- CuBr2 in C2/m, +1.6% biaxial strain in the (001) plane: PBE+D3(BJ) density of states within about 0.2 eV of the Fermi level 0.662 states/eV per atom, mean Fermi velocity 3.540 10⁵ m/s, energy relative to the unstrained cell 2.074 meV/atom, mean in-plane stress, positive in tension 0.844 GPa
- ZrO2 in P42/nmc, +3.6% biaxial strain in the (001) plane: HSE06@PBE theoretical band gap 5.3 eV; vs lab value: unstrained ZrO2 (tetragonal, P42/nmc): band gap 5.8 eV
- KNaGeF6 in F-43m, #216, ε_biax = -1.5% in the (001) plane: HSE06@PBE theoretical smallest direct gap 8.111 eV
- BiRuO3 in R3c, #161: DFT-r2SCAN formation energy -1.0 eV/atom
- hexagonal Rb3Sb in P63/mmc: DFT-r2SCAN density 3.175 g/cm³, mean distance to the nearest neighbour 3.713 Å, lattice constant a 6.370 Å, lattice constant c 11.26 Å, mean distance from the Rb site to its first shell of neighbours 4.037 Å; vs lab value: a = 6.28, c = 11.18 Å (powder, X-ray diffraction); Rb3Sb (cubic): density 3.64 g/cm³ (X-ray density)
- Hf3AlC in Pm-3m: DFT (LDA) lowest optical phonon at the zone centre (negative if imaginary) 134.4 cm⁻¹
- ordered Ge0.5Si0.5S2 in I-4, #82: DFT-PBE hole mass (harmonic mean over directions) 1.300 m_e, shear modulus (Hill average) 15.84 GPa, Young's modulus (Hill average) 38.23 GPa, elastic constant C11 42.59 GPa, elastic constant C12 -1.49 GPa
- Cd6S2Se3Te in P3m1, #156: PET-OMAD-S+D3(BJ) (machine-learned potential) lowest optical phonon at the zone centre (negative if imaginary) 19.21 cm⁻¹
- ordered W0.5Mo0.5Te2 in P-6m2, #187: rev-vdW-DF2 formation energy -0.2 eV/atom
- ReSSe in P63mc, at 3 GPa: rev-vdW-DF2 volume 18 Å³/atom
- Cu4SnP4 in P-43m: DFT-r2SCAN volume 18 Å³/atom
- ScMnB3C in Pbam, #55: DFT-PBE net magnetic moment 0.0 μB/atom
- spinel LiTi2O4 in Fd-3m, +0.75% biaxial strain in the (001) plane: MACE-MPA-0 (machine-learned potential) energy relative to the unstrained cell 0.698 meV/atom, mean in-plane stress, positive in tension 1.378 GPa
- Ti3Ru5 in Im-3m, #229, lattice parameters set to Ti3Fe5 values: PW91 density of states within about 0.2 eV of the Fermi level 0.916 states/eV per atom, spin polarisation near the Fermi level -9.04 %, largest spin moment on one atom 0.508 μB
- MgNb2O6 (magnesium niobate) in P-421m, #113, +2.25% uniaxial deformation along [110]: HSE06@PBE theoretical band gap 4.4 eV; vs lab value: unstrained MgNb2O6 (Pbcn): optical gap 4.2 eV (single crystal, 15 K, optical absorption edge)
- LiPd2FeO4 in C2/m, #12, ε_biax = +3% in the (010) plane: DFT-PBEsol density of states within about 0.2 eV of the Fermi level 0.421 states/eV per atom, spin polarisation near the Fermi level -18.40 %, largest spin moment on one atom 1.911 μB, energy relative to the unstrained cell 20.83 meV/atom, mean in-plane stress, positive in tension 10.49 GPa
- B2 ScAl, ε_biax = +3% in the (111) plane: DFT-PBEsol lattice constant a 3.408 Å, density 3.021 g/cm³, mean distance to the nearest neighbour 2.886 Å, shortest distance from Sc to its first shell of neighbours 2.886 Å, longest distance from Sc to its first shell of neighbours 2.973 Å, strain normal to the (111) plane -0.377 %; vs lab value: unstrained ScAl (CsCl type, Pm-3m): a = 3.45 Å (298 K)
- ordered W0.75Mo0.25O3 in P4/mmm, #123, +2.25% [100]/[001] shear strain: DFT-r2SCAN mean distance to the nearest neighbour 1.901 Å, shortest distance from W to its first shell of neighbours 1.902 Å, longest distance from W to its first shell of neighbours 1.907 Å
- L10 CoPd: MEAM (force field) volume 13 Å³/atom
- ordered W0.25Mo0.75Ru in P-6m2, #187: MACE-MPA-0 (machine-learned potential) elastic constant C44 71.42 GPa, Poisson's ratio (Hill average) 0.362, longitudinal speed of sound in a polycrystal 5.645 km/s, transverse speed of sound in a polycrystal 2.627 km/s, elastic Debye temperature 357.7 K
- W2NbSi6 in C2/m, #12: DFT (LDA) (remark: doubtful: it includes the strain energy of another functional's geometry) formation energy -0.5 eV/atom
- MoCr2Si6 in C222, #21, ε_biax = -0.5% in the (010) plane: DFT-PBEsol lattice constant a 4.449 Å, lattice constant b 7.720 Å, lattice constant c 6.373 Å, density 5.589 g/cm³, mean distance to the nearest neighbour 2.459 Å, shortest distance from Cr to its first shell of neighbours 2.437 Å
- YHfNbAl in Pmm2, #25: DFT-PBE volume 22 Å³/atom
- Ga3AlP3As in Cm, +0.8% biaxial strain in the (001) plane: PET-OMAD-S+D3(BJ) (machine-learned potential) energy relative to the unstrained cell 0.984 meV/atom, mean in-plane stress, positive in tension 0.928 GPa
- ZnTlAlO4 in R3m, #160: rVV10+U mean electron effective mass 0.21 m_e
- HgZn2Sn in F-43m, #216, under 4 GPa: DFT-PBEsol lattice constant a 6.743 Å, density 9.751 g/cm³, mean distance to the nearest neighbour 2.920 Å, shortest distance from Zn to its first shell of neighbours 2.920 Å, longest distance from Zn to its first shell of neighbours 2.920 Å, change in volume -5.484 %
- B11 TiCu: DFT-r2SCAN density of states within about 0.2 eV of the Fermi level 0.574 states/eV per atom
- CaTi2Ga2 in P4/nmm, #129, lattice parameters set to CaTi2Pb2 values: SCAN (remark: doubtful) density of states within about 0.2 eV of the Fermi level 0.943 states/eV per atom, spin polarisation near the Fermi level 38.68 %
- ordered Ge0.75Si0.25 in R-3m, #166, ε_biax = +1% in the (0001) plane: DFT-r2SCAN energy relative to the unstrained cell 2.677 meV/atom, mean in-plane stress, positive in tension 1.896 GPa
- antiperovskite La3AlC, lattice parameters set to La3InC values: DFT-PBEsol mean distance to the nearest neighbour 2.797 Å, mean distance from the Al site to its 12 nearest neighbours 3.652 Å
- ordered Cd0.5Zn0.5O in P3m1, #156: DFT-PBEsol formation energy -1.2 eV/atom
- PtNi3GeSi3 in Pm, -1.5% uniaxial strain along [001]: DFT-r2SCAN density of states within about 0.2 eV of the Fermi level 0.285 states/eV per atom, energy relative to the unstrained cell 1.518 meV/atom, uniaxial stress, positive in tension -2.467 GPa